{"compound": "cubic CmIn31As32", "space_group": "#215", "method": "r²SCAN+rVV10", "formation energy [eV/atom]": -0.37}
{"compound": "Cu3Ge2Ta2O12", "space_group": "Pn-3", "method": "r²SCAN+U", "shear modulus [GPa]": 130, "Young's modulus [GPa]": 330}
{"compound": "tetragonal Cu1 Na1 Te1", "space_group": "#109", "method": "r2SCAN", "shear modulus [GPa]": 13, "Young's modulus [GPa]": 35}
{"compound": "Ta3Te2", "space_group": "I4/mmm", "method": "r²SCAN+rVV10", "net magnetic moment [μB/atom]": 0.00}
{"compound": "orthorhombic Mn1 O3 Sr1", "space_group": "#62", "method": "r²SCAN+rVV10", "formation energy [eV/atom]": -2.67}
{"compound": "orthorhombic Si1 Ti2", "space_group": "#71", "method": "r2SCAN", "formation energy [eV/atom]": -0.51}
{"compound": "Ta15SnGeC14", "space_group": "P3m1", "method": "r2SCAN", "net magnetic moment [μB/atom]": 0.00}
{"compound": "triclinic Ca7 Mn1 O32 Ta1 W7", "space_group": "#1", "method": "r²SCAN+U+rVV10", "bulk modulus [GPa]": 86}
{"compound": "hexagonal Cu1 K1 Se1", "space_group": "#194", "method": "HSE06", "calculated band gap [eV]": 1.30}
{"compound": "orthorhombic As1 S3 Sb1", "space_group": "#62", "system": "(103)-oriented surface", "method": "r²SCAN+rVV10", "surface energy [J/m2]": 0.24}
{"compound": "tetragonal Ag1 F4 Zn1", "space_group": "#84", "method": "r2SCAN", "remark": "the magnetic order is undecided", "largest atomic moment [μB]": 0.58, "magnetisation [T]": 0.14, "lead of parallel spins over the best other order [meV per magnetic atom]": 0.0}
{"compound": "tetragonal Tc3 W2", "space_group": "#136", "system": "(101)-oriented surface", "method": "r2SCAN", "surface energy [J/m2]": 3.24}
{"compound": "orthorhombic Ge2 Lu1 Y1", "space_group": "#38", "method": "r2SCAN", "density [g/cm³]": 7.77, "energy above competing phases [meV/atom]": 8, "cohesive energy [eV/atom]": 4.97, "states at Fermi level [per eV per atom]": 0.42}
{"compound": "ScZrFe4", "space_group": "F-43m", "method": "r2SCAN", "shear modulus [GPa]": 81, "Young's modulus [GPa]": 202}
{"compound": "orthorhombic Na1 O4 Tc1", "space_group": "#63", "method": "HSE06", "calculated band gap [eV]": 4.93}
{"compound": "rhombohedral C1 Cl1 Zr2", "space_group": "#166", "system": "(0001)-oriented surface", "method": "r²SCAN+rVV10", "surface energy [J/m2]": 0.47}
{"compound": "monoclinic Al6 Cd2 Te11", "space_group": "#4", "method": "HSE06", "calculated band gap [eV]": 2.06}
{"compound": "trigonal Cl1 F1 K1 N1 Sr2", "space_group": "#156", "system": "(01-13)-oriented surface", "method": "r2SCAN", "surface energy [J/m2]": 0.44}
{"compound": "cubic Ba2 O6 Ru1 Ta1", "space_group": "#225", "method": "r2SCAN", "net magnetic moment [μB/atom]": 0.10}
{"compound": "orthorhombic Ge9 Pt17", "space_group": "#38", "system": "(011)-oriented surface", "method": "r2SCAN", "surface energy [J/m2]": 1.32}
{"compound": "InGa3Sb3As", "space_group": "P63mc", "system": "(21-30) surface", "method": "r2SCAN", "surface energy [J/m2]": 0.43}
{"compound": "trigonal As2 Dy1 Li3", "space_group": "#164", "system": "(01-12)-oriented surface", "method": "r2SCAN", "surface energy [J/m2]": 0.78}
{"compound": "CaFe2B4", "space_group": "Immm", "method": "r2SCAN", "remark": "the magnetic order is undecided", "largest atomic moment [μB]": 2.37, "magnetisation [T]": 0.75, "size of the spin polarisation at Fermi level [%]": 33, "lead of parallel spins over the best other order [meV per magnetic atom]": 0.0}
{"compound": "rhombohedral C12 Cs13 Pd5", "space_group": "#148", "method": "r2SCAN", "calculated least direct gap [eV]": 0.14, "calculated band gap with spin-orbit coupling [eV]": 0.14}
{"compound": "CuZn5S5Cl", "space_group": "Pmc21", "method": "r²SCAN+rVV10", "formation energy [eV/atom]": -0.90}
{"compound": "cubic Hf1 Mo2", "space_group": "#227", "method": "r2SCAN", "volume [Å³/atom]": 17.9, "lab value": "volume 17.93 Å³/atom (diffraction)"}
{"compound": "Fe4Ge(BO3)4(SO4)2", "space_group": "P-3", "method": "r²SCAN+U+rVV10", "net magnetic moment [μB/atom]": 0.00}
{"compound": "trigonal In2 S1 Se1", "space_group": "#156", "method": "r²SCAN+rVV10", "net magnetic moment [μB/atom]": 0.00}
{"compound": "monoclinic Ir1 K3 O5", "space_group": "#12", "method": "r2SCAN", "shear modulus [GPa]": 19, "Young's modulus [GPa]": 49}
{"compound": "Ba5In3HfTa3O18", "space_group": "P2/m", "method": "r2SCAN", "volume [Å³/atom]": 14.2}
{"compound": "trigonal Li1 Lu1 Te2", "space_group": "#164", "method": "r2SCAN", "shear modulus [GPa]": 24, "Young's modulus [GPa]": 58}
{"compound": "NaCoTiO4", "space_group": "P21/m", "method": "r2SCAN", "formation energy [eV/atom]": -2.33}